1. HfN3Sc2 (I4/mmm): r²SCAN modulus of rigidity 184 GPa, elastic modulus 439 GPa
2. chalcopyrite CdGeAs2 (I-42d): r2SCAN+rVV10 modulus of rigidity 31 GPa, elastic modulus 80 GPa; vs lab value: shear modulus 29.5 GPa, Young's modulus 76.2 GPa